| crystal | space group | theory | volume [Å³/atom] | experiment |
|---|---|---|---|---|
| rutile SnO2 | P42/mnm | PBEsol | 12.2 | volume 11.91 Å³/atom (diffraction) |
| GeSi3 | Cmme | PBEsol | 21.9 | - |
| Co1 Cu4 Ni5 | P4/mmm | EAM (force field) | 11.3 | - |
| Ag3PTe4 | Pmn21 | HSE06 | 30.7 | - |
| Ag1 Sc1 Sn1 | P6_3mc | PBEsol | 20.8 | Ag1 Sc1 Sn1 (P-62m): volume 20.94 Å³/atom (293 K, diffraction) |
| Nb3Al8 | C2/m | r²SCAN | 15.9 | - |
| ordered W0.1Mo0.9 | P4/mmm | EAM (force field) | 15.7 | - |
| CaRh2GaSi | P4/nmm | PBEsol | 16.9 | - |